DFT results

1. GdNi in Cmcm, orthorhombic: vdW-DF3-opt2 cell parameter a 3.708 angstrom, lattice constant b 10.229 angstrom, lattice parameter c 4.204 angstrom; vs experiment: a = 3.778, b = 10.365, c = 4.221 Å (diffraction, on the paper's own axes)
2. hawleyite (CdS): MS2 cell parameter a 5.867 angstrom; vs experiment: a = 5.835 Å (zincblende)
3. D024 ZrPd3: PBE0 cell parameter a 5.635 angstrom, lattice parameter c 9.264 angstrom; vs experiment: a = 5.623, c = 9.254 Å (TiNi3 type)
4. Heusler Co2TiAl in Fm-3m: HSEsol cell parameter a 5.811 angstrom; vs experiment: a = 5.847 Å
5. tetragonal TlSe in I4/mcm: rVV10 cell parameter a 8.162 angstrom, lattice parameter c 7.179 angstrom; vs experiment: a = 8.03, c = 7.01 Å (tetragonal)
6. BiVO2(SeO3)2 in P21/c, monoclinic: HSE06+D3 cell parameter a 6.724 angstrom, lattice constant b 7.092 angstrom, lattice parameter c 26.979 angstrom, β 90.18 °
7. Pt2Si in I4/mmm: BLYP cell parameter a 4.020 angstrom, lattice parameter c 6.177 angstrom; vs experiment: a = 3.933, c = 5.91 Å (α, ZrH2 type, at 34 at.% Si)
8. Gd2CuO4 in I4/mmm, tetragonal: r2SCAN+rVV10 cell parameter a 3.869 angstrom, lattice parameter c 11.798 angstrom; vs experiment: a = 3.89, c = 11.85 Å (tetragonal)
9. K2AgVS4 in Fddd, orthorhombic: DFT-PBE cell parameter a 5.815 angstrom, lattice constant b 13.242 angstrom, lattice parameter c 22.729 angstrom; vs experiment: a = 5.807, b = 12.939, c = 22.296 Å (diffraction, on the paper's own axes)
10. forsterite (Mg2SiO4): DFT-PBEsol cell parameter a 10.206 angstrom, lattice constant b 5.987 angstrom, lattice parameter c 4.763 angstrom; vs experiment: a = 10.207, b = 5.98, c = 4.756 Å (298 K, diffraction, on the paper's own axes)
11. EuTiO3 in Pm-3m: r2SCAN+D4 cell parameter a 3.891 angstrom; vs experiment: a = 3.905 Å (cubic perovskite, 300 K, synchrotron powder x-ray diffraction)
12. Rb2In2(Te4O10)(TeO3)2 in P-1, triclinic: revTPSS cell parameter a 5.821 angstrom, lattice constant b 7.681 angstrom, lattice parameter c 11.174 angstrom, unit cell angle ∠(b, c) 78.45 °, β 89.65 °, γ 72.07 °
13. TbPO4 in I41/amd: r2SCAN+D4 cell parameter a 6.904 angstrom, lattice parameter c 6.035 angstrom; vs experiment: a = 6.941, c = 6.07 Å (zircon)
14. NaVSi2O6 pyroxene: r2SCAN+U cell parameter a 9.657 angstrom, lattice constant b 8.720 angstrom, lattice parameter c 5.303 angstrom, β 106.69 °; vs experiment: a = 9.634, b = 8.741, c = 5.296 Å (on the paper's own axes)
15. LuNiSi3 in Cmmm, orthorhombic: OFR2 cell parameter a 3.876 angstrom, lattice constant b 20.691 angstrom, lattice parameter c 3.868 angstrom
16. BiSeI in Pnma: MS2 cell parameter a 8.756 angstrom, lattice constant b 4.200 angstrom, lattice parameter c 11.069 angstrom; vs experiment: a = 8.707, b = 4.22, c = 10.584 Å (on the paper's own axes)
17. Cs2MgSn3Se8 in P212121, orthorhombic: optB88-vdW cell parameter a 7.960 angstrom, lattice constant b 12.682 angstrom, lattice parameter c 18.707 angstrom; vs experiment: a = 7.905, b = 12.766, c = 18.474 Å (293 K, diffraction, on the paper's own axes)
18. grossite CaAl4O7: vdW-DF3-opt2 cell parameter a 12.859 angstrom, lattice constant b 8.908 angstrom, lattice parameter c 5.463 angstrom, β 106.14 °; vs experiment: a = 12.894, b = 8.89, c = 5.449 Å (powder, X-ray diffraction, on the paper's own axes)
19. AsSeI in P21/c, monoclinic: SCAN cell parameter a 9.190 angstrom, lattice constant b 4.110 angstrom, lattice parameter c 13.536 angstrom, β 132.22 °
20. Sr4V2O4(Se2O5)(SeO3)4 in Fdd2, orthorhombic: BLYP (remark: it relaxed far from the starting structure) cell parameter a 12.386 angstrom, lattice constant b 26.680 angstrom, lattice parameter c 13.521 angstrom; vs experiment: a = 12.158, b = 25.161, c = 12.859 Å (296 K, diffraction, on the paper's own axes)
21. Na3Sn2ClF6 in R-3c: DFT-HSE06 cell parameter a 5.781 angstrom, lattice parameter c 44.119 angstrom; vs experiment: a = 5.741, c = 43.503 Å (296 K, X-ray diffraction)
22. chalcopyrite ZnSnAs2 in I-42d: r2SCAN0 cell parameter a 5.844 angstrom, lattice parameter c 11.700 angstrom; vs experiment: a = 5.851, c = 11.703 Å (experimental value quoted from earlier work)
23. CaZn2P2 in P-3m1, trigonal: vdW-DF-cx cell parameter a 3.997 angstrom, lattice parameter c 6.730 angstrom; vs experiment: a = 4.038, c = 6.836 Å (CaAl2Si2 type, X-ray diffraction)
24. CdCl2-type NiCl2 in R-3m: AM05 (remark: it relaxed far from the starting structure) cell parameter a 3.433 angstrom, lattice parameter c 27.531 angstrom; vs experiment: a = 3.465, c = 17.304 Å (single crystal, single-crystal X-ray diffraction)
25. orthorhombic perovskite SrZrO3 in Pnma, orthorhombic: DFT (LDA) cell parameter a 5.767 angstrom, lattice constant b 8.086 angstrom, lattice parameter c 5.705 angstrom; vs experiment: a = 4.101 Å (perovskite, on the paper's own axes)
26. Y2C electride in R-3m, rhombohedral: rev-vdW-DF2 cell parameter a 3.585 angstrom, lattice parameter c 18.208 angstrom; vs experiment: a = 3.617, c = 17.96 Å (anti-CdCl2 type)
27. Bi2CdS4 in C2/m, monoclinic: DFT-PBEsol cell parameter a 13.012 angstrom, lattice constant b 3.963 angstrom, lattice parameter c 14.487 angstrom, β 116.24 °; vs experiment: a = 13.12, b = 3.986, c = 14.623 Å (single crystal, 296.2 K, single-crystal X-ray diffraction, on the paper's own axes)
28. Ti2Ag in I4/mmm, tetragonal: r2SCAN+rVV10 cell parameter a 2.928 angstrom, lattice parameter c 11.822 angstrom; vs experiment: a = 2.96, c = 11.85 Å (MoSi2 type (C11b), converted to the accepted unit cell)
29. GdCd4O(BO3)3 in Cm, monoclinic: BEEF-vdW cell parameter a 8.055 angstrom, lattice constant b 16.006 angstrom, lattice parameter c 3.579 angstrom, β 100.31 °
30. tetragonal Mn2Sb in P4/nmm, tetragonal: PBE0 cell parameter a 4.308 angstrom, lattice parameter c 6.552 angstrom; vs experiment: a = 4.078, c = 6.557 Å (Cu2Sb type)
31. Zn2SiO4-I: BEEF-vdW cell parameter a 14.155 angstrom, lattice parameter c 9.443 angstrom; vs experiment: a = 13.94, c = 9.3 Å (willemite, 298 K)
32. Sc2Co in I4/mcm: vdW-DF2 cell parameter a 6.344 angstrom, lattice parameter c 5.760 angstrom; vs experiment: a = 6.375, c = 5.616 Å (CuAl2 type)